First-principles data

BaCa₂LaSi₂ (space group P4/nmm); DFT-PBE; volumetric mass density: 3.70 g/cc; decomposition energy (negative if stable): 104 meV per atom; cohesive energy Ec: 3.57 eV atom⁻¹; DOS(EF): 0.52 per eV per atom
Rb₂Sn₂O₃ (space group P2₁); r²SCAN+rVV10; average volume per atom: 24.3 A^3/atom; vs experiment: Rb2Sn2O3 (R-3m): volume 23.07 Å³/atom (diffraction)